Simulation summary

Within AK13, hexagonal CaCdPH (space group P6$_3$mc) is found to have an average high-frequency dielectric constant of 6.538, a directionally averaged long-wavelength refractive index of 2.557 and an extraordinary minus ordinary refractive index of -0.261.
tetragonal ZrSiSe$_4$ (space group I4$_1$/amd) was studied in PBEsol (remark: doubtful), where its average high-frequency dielectric constant equals 12.42 and its directionally averaged long-wavelength refractive index equals 3.524.
tetragonal B$_4$P$_3$As (space group I$\bar{4}$2m) (-3% uniaxial strain parallel to [001]) was studied in EV93 (remark: doubtful), where its average high-frequency dielectric constant equals 9.297 and its directionally averaged long-wavelength refractive index equals 3.049.
Within PBEsol, Cs2PoI6 (space group Fm-3m) (+4.5% biaxial strain in the (110) plane) is found to have an average high-frequency dielectric constant of 4.922 and a directionally averaged long-wavelength refractive index of 2.219.
tetragonal Rb$_2$ZrClBr$_5$ (space group I4mm) was studied in PBEsol, where its average high-frequency dielectric constant equals 3.562, its photon energy at which the absorption coefficient reaches 10 μm⁻¹ equals 2.988 eV, its optical reflectivity at a wavelength of 589 nm equals 14.52 %, its 589 nm refractive index equals 2.231, its extinction coefficient κ (λ = 589 nm) equals 0.000 and its 193 nm refractive index equals 1.956.
Within PBEsol, InAl2As3 (space group Imm2) (-1% uniaxial strain along [001]) (remark: doubtful) is found to have an average high-frequency dielectric constant of 10.90 and a directionally averaged long-wavelength refractive index of 3.302.
Within PBEsol, monoclinic Ca$_2$Pb$_4$Se$_3$S$_3$ (space group P2/m) (remark: doubtful) is found to have an average high-frequency dielectric constant of 10.65 and a directionally averaged long-wavelength refractive index of 3.264.
Within PBEsol, orthorhombic ordered In$_{0.875}$Al$_{0.125}$P (space group Amm2) (remark: doubtful) is found to have an average high-frequency dielectric constant of 10.82 and a directionally averaged long-wavelength refractive index of 3.290.
Within PBEsol, O3-NaCoO$_2$ (space group R$\bar{3}$m) (-0.5% uniaxial strain parallel to [1$\bar{1}$00]) (remark: doubtful) is found to have an average high-frequency dielectric constant of 8.135 and a directionally averaged long-wavelength refractive index of 2.852.
orthorhombic Pb$_2$CdS$_2$Se (space group Imm2) was studied in PBEsol (remark: doubtful), where its average high-frequency dielectric constant equals 15.88 and its directionally averaged long-wavelength refractive index equals 3.985.
Measurements on NaCl (Fm-3m) find an electronic permittivity of 2.25 (NaCl structure, square of refractive index) and a refractive index of 1.54 (approximate). halite (NaCl) was studied in PBEsol, where its average high-frequency dielectric constant equals 2.568, its directionally averaged long-wavelength refractive index equals 1.603 and its extraordinary minus ordinary refractive index equals 0.000.
Within AK13, tetragonal YIn$_2$AlN$_4$ (space group P4/mmm) (remark: doubtful) is found to have an average high-frequency dielectric constant of 8.085 and a directionally averaged long-wavelength refractive index of 2.843.
monoclinic Sc$_2$YAlN$_4$ (space group Cm) was studied in PBEsol (remark: doubtful), where its average high-frequency dielectric constant equals 9.931 and its directionally averaged long-wavelength refractive index equals 3.151.
tetragonal CsLiHgTe$_2$ (space group I$\bar{4}$m2) was studied in r2SCAN (remark: doubtful), where its average high-frequency dielectric constant equals 6.542 and its directionally averaged long-wavelength refractive index equals 2.558.
Within AK13, rhombohedral ordered Sn$_{2.5}$Si$_{0.5}$N$_4$ (space group R$\bar{3}$m) (remark: doubtful) is found to have an average high-frequency dielectric constant of 6.890 and a directionally averaged long-wavelength refractive index of 2.625.
Within PBEsol, monoclinic Mg$_2$HfZrN$_4$ (space group P2/m) (remark: doubtful) is found to have an average high-frequency dielectric constant of 8.548 and a directionally averaged long-wavelength refractive index of 2.924.
Within PBEsol, SrMgTi2N4 (space group P4mm) (remark: doubtful) is found to have an average high-frequency dielectric constant of 9.649 and a directionally averaged long-wavelength refractive index of 3.106.
Experimentally, BaTiSe3 (P31c) has a refractive index of 4.1 (along c, polarised FTIR with ellipsometry). trigonal BaTiSe$_3$ (space group P3m1) was studied in PBEsol (remark: doubtful), where its average high-frequency dielectric constant equals 15.68 and its directionally averaged long-wavelength refractive index equals 3.960.
orthorhombic CsAgO$_2$ (space group Pmmm) was studied in PBEsol (remark: doubtful), where its average high-frequency dielectric constant equals 5.630 and its directionally averaged long-wavelength refractive index equals 2.373.
Within EV93, monoclinic YbHOSe (space group P2$_1$/m) is found to have an average high-frequency dielectric constant of 5.139 and a directionally averaged long-wavelength refractive index of 2.267.
Within PBEsol, monoclinic Na$_2$SiS$_3$ (space group C2/m) is found to have an average high-frequency dielectric constant of 4.064 and a directionally averaged long-wavelength refractive index of 2.016.
Within r2SCAN, monoclinic HgPb$_2$SnS$_4$ (space group C2/m) (remark: doubtful) is found to have an average high-frequency dielectric constant of 19.12 and a directionally averaged long-wavelength refractive index of 4.372.
When unstrained SrTiO3 (Pm-3m) is measured, the electronic permittivity is 6.2 (from n squared) and the refractive index is 2.4028 (at 600 nm). When unstrained SrTiO3 (phase not stated) is measured, the size of the birefringence is 0.001 (single crystal, 99% 18O-substituted, ferroelectric, approximate low-temperature maximum, zero field, rotating analyzer). Within PBEsol+U, cubic perovskite SrTiO$_3$ (-2.4% biaxial strain parallel to (111)) is found to have an average high-frequency dielectric constant of 5.786, a directionally averaged long-wavelength refractive index of 2.405 and an extraordinary minus ordinary refractive index of 0.031.
Within AK13, monoclinic AlSiTe$_3$ (space group C2/m) is found to have an average high-frequency dielectric constant of 8.160 and a directionally averaged long-wavelength refractive index of 2.857.